Computed values

Compound, Symmetry, System, Functional, Result, experiment
Hf2ZrNbS8, "P3m1, no. 156", at 8 GPa, r2SCAN+D3(BJ), cell length a 3.473 Å; length of lattice vector c 21.64 Å; theoretical density 5.861 g/cm^3; mean nearest-neighbour (NN) spacing 2.488 Å; shortest Zr–neighbor distance in the first coordination shell 2.504 Å; first-shell Zr bond distance (max.) 2.507 Å, -
C3H9ClGe, P21/m, at 4 GPa, HSE06+D3, cell length a 5.646 Å; b-axis length 7.127 Å; length of lattice vector c 6.048 Å; theoretical density 2.091 g/cm^3; mean nearest-neighbour (NN) spacing 1.225 Å; avg. NN distance at the Ge site (3 neighbors) 1.919 Å, -
Rb4TiVF10, "C2/m, no. 12", -, PBEsol, cell length a 7.467 Å; b-axis length 11.64 Å; length of lattice vector c 7.467 Å; theoretical density 3.585 g/cm^3; mean nearest-neighbour (NN) spacing 2.145 Å; angle β between the conventional lattice vectors a and c 115.8 deg, -
Ba2CuPd3Zn4, C222, +1% uniaxial strain along [100], r²SCAN, cell length a 6.667 Å; b-axis length 10.10 Å; length of lattice vector c 6.216 Å; theoretical density 7.295 g/cm^3; mean nearest-neighbour (NN) spacing 2.707 Å; shortest Pd–neighbor distance in the first coordination shell 2.545 Å, -
K2PbCd2Te4, C2/m, -2% uniaxial strain along [100], HSE06, cell length a 16.94 Å; b-axis length 4.646 Å; length of lattice vector c 8.633 Å; theoretical density 5.278 g/cm^3; mean nearest-neighbour (NN) spacing 3.051 Å; shortest Pb–neighbor distance in the first coordination shell 3.265 Å, -
W3MoO12, "Pmmm, no. 47", -, r²SCAN, cell length a 3.804 Å; b-axis length 5.381 Å; length of lattice vector c 10.76 Å; theoretical density 6.330 g/cm^3; mean nearest-neighbour (NN) spacing 1.901 Å, -
SrGeP2O8, C2/m, -1.2% biaxial strain in the (001) plane, r²SCAN, cell length a 7.758 Å; b-axis length 5.027 Å; length of lattice vector c 7.404 Å; theoretical density 4.041 g/cm^3; mean nearest-neighbour (NN) spacing 1.639 Å; shortest P–neighbor distance in the first coordination shell 1.505 Å, -
AgAlS2, P3m1, +0.5% uniaxial strain along [11-20], HSE06, cell length a 3.517 Å; length of lattice vector c 6.847 Å; theoretical density 4.489 g/cm^3; mean nearest-neighbour (NN) spacing 2.408 Å; shortest S–neighbor distance in the first coordination shell 2.374 Å; first-shell S bond distance (max.) 2.731 Å, "unstrained AgAlS2 (chalcopyrite, I-42d): density 3.94 g/cm³; unstrained AgAlS2 (P3m1): a = 3.5, c = 6.84 Å (diffraction)"
CrFe5Al4, "P4/mmm, no. 123", "ε_[001] = +2.25%, uniaxial", PBEsol, cell length a 2.791 Å; length of lattice vector c 14.58 Å; theoretical density 6.421 g/cm^3; mean nearest-neighbour (NN) spacing 2.434 Å; shortest Al–neighbor distance in the first coordination shell 2.449 Å; first-shell Al bond distance (max.) 2.916 Å, -
Zr4Ir2Co, "R-3m, no. 166", (0001) in-plane biaxial strain of -1%, PBEsol, cell length a 4.490 Å; length of lattice vector c 22.41 Å; theoretical density 10.29 g/cm^3; mean nearest-neighbour (NN) spacing 2.751 Å; shortest Ir–neighbor distance in the first coordination shell 2.735 Å; first-shell Ir bond distance (max.) 2.805 Å, -
SrAu2Zn2, "P4/nmm, no. 129", -, r²SCAN, cell length a 4.527 Å; length of lattice vector c 10.37 Å; theoretical density 9.568 g/cm^3; mean nearest-neighbour (NN) spacing 2.753 Å, -
TaCoTe2, "P21/c, no. 14", at 6 GPa, r2SCAN+D3(BJ), cell length a 7.826 Å; b-axis length 6.122 Å; length of lattice vector c 7.575 Å; theoretical density 10.24 g/cm^3; mean nearest-neighbour (NN) spacing 2.505 Å; shortest Co–neighbor distance in the first coordination shell 2.473 Å, "TaCoTe2 (P21/c): a = 8.152, b = 6.265, c = 7.795 Å (298 K, powder X-ray diffraction, on the paper's own axes)"